Computed values

Compound & Space group & Case & Theory & Volume per atom [Å^3/atom] & lab value \\
\hline
AuLi₂Sn & No. 216 & at p = 4.5 GPa & SCAN & 15.5 & AuLi2Sn (F-43m) at ambient pressure: volume = 16.68 Å³/atom (diffraction) \\
ordered InTe₀.₅S₀.₅ & No. 69 & uniaxial strain ε = -1.6% along [001] & PET-MAD-S 1.6 (machine-learned potential) & 29.7 & - \\